Computed values

Ni3Sn2Sb (Cmcm, orthorhombic), (110)-oriented surface, d_slab = 5.9 Å
functional: HSE06
computed band-gap energy: 0.00 eV

SrPdAl3 (I4mm), (100) surface, 6.5 Å film
functional: HSE06
computed band-gap energy: 0.00 eV

CaRhP (P213, cubic), (001)-oriented surface, d_slab = 9.2 Å
functional: PBEsol
computed band-gap energy: 0.00 eV

TiMn2S6 (C2/m, monoclinic), ultrathin sheet, 2L
functional: r2SCAN
computed band-gap energy: 0.26 eV

V4CrMn (P4/mmm, tetragonal), (110)-oriented surface, d_slab = 8.1 Å
functional: HSE06
computed band-gap energy: 0.00 eV

NbPtGe (P21/m, monoclinic), (010)-oriented surface, d_slab = 3.9 Å
functional: HSE03
computed band-gap energy: 0.00 eV
observed: bulk NbPtGe (Pnma): band gap = 0 eV (metallic, no gap)

Ta2Nb2Ru (I4/mmm, tetragonal), (110)-oriented surface, d_slab = 6.8 Å
functional: vdW-DF3-opt1
computed band-gap energy: 0.00 eV

CdSnO2 (P21/m, monoclinic), (110)-oriented surface, d_slab = 8.3 Å
functional: r2SCAN+D3(BJ)-ATM
computed band-gap energy: 1.49 eV

ordered BaAgCuSe0.5S1.5 (Cm, monoclinic)
functional: HSE06
computed band-gap energy: 2.06 eV

Ru2PtNiAl4 (P4/mmm, tetragonal)
functional: HSE06
computed band-gap energy: 0.00 eV

SrVZnF6 (P312, trigonal), (11-20)-oriented surface, d_slab = 8.1 Å
functional: HSE06
computed band-gap energy: 2.65 eV

LaBi2Sc3O9 (Cm, monoclinic)
functional: HSE06
computed band-gap energy: 3.31 eV

BiSbSeTe2 (Cm, monoclinic), ultrathin sheet, 1L
functional: PBE0@PBE
computed band-gap energy: 1.78 eV

VPt3S2Se6 (Pm, monoclinic)
functional: HSE06+D3(BJ)
computed band-gap energy: 0.00 eV

ZrAg4, (110) thin film, approx. thickness: 14 Å, orientation: {210} (parent cubic basis), substitution: Au for outermost Ag
functional: HSE06
computed band-gap energy: 0.00 eV

Sr2HfSe4 (P21/m, monoclinic)
functional: evGW@r2SCAN
computed band-gap energy: 3.59 eV

Na2ThAs2 (P-3m1, trigonal), (10-11)-oriented surface, d_slab = 17.2 Å
functional: HSE06
computed band-gap energy: 0.62 eV

RuIn3 (P42/mnm)
functional: HSE06
computed band-gap energy: 0.58 eV

ZrS (P4/nmm, tetragonal)
functional: HSE06
computed band-gap energy: 0.00 eV
observed: ZrS (NaCl type, Fm-3m): band gap = 0 eV (a metal, no gap)

NbSn2TeS3Se2 (Cm)
functional: HSE06+D3(BJ)
computed band-gap energy: 0.00 eV

Cu6ZnO8 (Fm-3m, cubic)
functional: PBEsol
computed band-gap energy: 0.00 eV

RhPt2Zn (I4/mmm, tetragonal), (100)-oriented surface, d_slab = 3.8 Å
functional: HSE06
computed band-gap energy: 0.00 eV

Sc5NiAg4, (110) thin film, around 9 Å in thickness, indices relative to the ordered structure's axes, outermost Ag exchanged for Cu
functional: HSE06
computed band-gap energy: 0.00 eV

Hf2TiIrO8, (010) film, about 10 Å thick ({110} on the underlying tetragonal axes), with Se for the outermost O
functional: HSE06
computed band-gap energy: 0.00 eV

LiTlSe2 (I-42d, tetragonal), (110)-oriented surface, d_slab = 6.3 Å
functional: sX-LDA
computed band-gap energy: 1.78 eV

ScBiSb2Se6 (Cm, monoclinic), ultrathin sheet, 2L
functional: r2SCAN+rVV10
computed band-gap energy: 0.57 eV

ordered Cd0.2Hg0.8S0.2Se0.8 (Imm2, orthorhombic), (010)-oriented surface, d_slab = 6.5 Å
functional: HSE12s
computed band-gap energy: 1.39 eV

Al2SiSe (I-42d, tetragonal), (110)-oriented surface, d_slab = 10.1 Å
functional: HSE03
computed band-gap energy: 0.96 eV

SiO2 (P1)
functional: HSE06
computed band-gap energy: 7.57 eV
observed: SiO2 (phase not stated): band gap = 9.0 eV (indirect)

Rb2HOBr (P21/m, monoclinic), (010)-oriented surface, d_slab = 8.8 Å
functional: r2SCAN
computed band-gap energy: 3.90 eV

RhPd4 (C2/m, monoclinic)
functional: HISS
computed band-gap energy: 0.00 eV

Co2AgCu (R3m, rhombohedral), (11-20)-oriented surface, d_slab = 6.5 Å
functional: HSE12s
computed band-gap energy: 0.00 eV